Simulation summary

NbRhCo4 (F-43m, cubic), magnetic configuration: parallel by MS-PBEl → calculated E_gap 0.0 eV
Ba2MnB2O6 (R-3m) by OFR2 (remark: not the ground state) → net spin moment 0.5 Bohr magnetons per atom
RbKS5 (Cm), on the lattice of RbKSe5 by HSE06 → electron band mass 1.25 m_e
La4Os4AlGa (C2, monoclinic) by PET-OMat-S (machine-learned potential) (remark: without LO-TO splitting) → highest optical phonon frequency at Γ 297 1/cm
ZrTe2 (P63mc, hexagonal), [11-20] axis strained uniaxially by +2.4% by LDA → D(E) averaged from about 0.2 eV below to about 0.2 eV above EF 0.336 states/eV per atom
HfZrSnS3Se3 (Cm, monoclinic), at the lattice parameters of HfZrTiS3Se3 by HSE06+D3(BJ) → onset energy of strong light absorption (abs. coeff. 10/μm) 2.049 eV, R at 589 nm 36.69 %, index of refraction n for 589 nm light 3.973, index of refraction n for 193 nm light 2.733, extinction coefficient at 193 nm 2.178
TiTaNiGa5 (P4/mmm, tetragonal), at the lattice parameters of TiTaNiAl5 by HSE12 → calculated E_gap 0.0 eV
Sc6SnGeO4 (C2/m) by r²SCAN → cell volume per atom 14 A^3/atom
YRu (P63/mmc) by HSE06 → Debye temperature ΘD from the average sound velocity 289.8 K
Cu2Ag (P63/mmc) by TM → calculated E_gap 0.0 eV
NbRe2S3Se3 (P3m1, trigonal) by r²SCAN → D(E) averaged from about 0.2 eV below to about 0.2 eV above EF 0.771 states/eV per atom
Cd7Se6Te (R3m, rhombohedral) by MACE-MPA-0 (machine-learned potential) → cell volume per atom 31 A^3/atom
WC2 (R-3m, rhombohedral) by HSE06 → elastic stiffness constant C13 271.1 GPa, elastic stiffness constant C33 659.4 GPa, elastic stiffness constant C44 97.39 GPa, Poisson's ratio (Hill) 0.311, longitudinal sound speed in the polycrystalline material 6.926 km/s, vt (polycrystal) 3.630 km/s
CGa4Cl6O (R3m) by LDA → hole effective mass (harmonic mean over directions) 1.133 m_e
Pb2Mg6Se4Te3S (Fmm2, orthorhombic) by HSE06 → calculated minimum vertical band gap 2.064 eV
Nb3HfO8 (Pmmm, orthorhombic) by r²SCAN → formation energy per atom -3.0 eV atom⁻¹
Y3N2 (R-3m, rhombohedral) by MACE-MPA-0 (machine-learned potential) (remark: doubtful: the cell is unstable against strain in DFT) → elastic stiffness constant C44 12.39 GPa, Poisson's ratio (Hill) 0.294
SnTe2 (Pa-3, cubic), -1.5% (111) biaxial strain by r²SCAN → cell volume per atom 36 A^3/atom
In2B2NAs3 (Amm2) by r2SCAN+D4 → D(E) averaged from about 0.2 eV below to about 0.2 eV above EF 0.398 states/eV per atom
Hf2ZrCrN4 (Pmmm, orthorhombic) by HSE06 → lowest q = 0 optical phonon frequency ν_opt (minus sign if imaginary) 117.5 1/cm
CS2 (Pa-3, cubic) by HSE06+D3 → electron band mass 2.84 m_e
Ta2WTe3S3 (Cm, monoclinic) by r2SCAN+D3(BJ) → formation energy per atom -0.7 eV atom⁻¹
C6H15N3O7 (P21), at 0.5 GPa by rVV10 → cell volume per atom 8 A^3/atom [experiment: C6H15N3O7 (P21) at ambient pressure: volume = 8.83 Å³/atom (293 K, diffraction)]
Ru2Co11NiZn2 (I4/mmm, tetragonal), -2% (001) biaxial strain by PBEsol → calculated E_gap 0.0 eV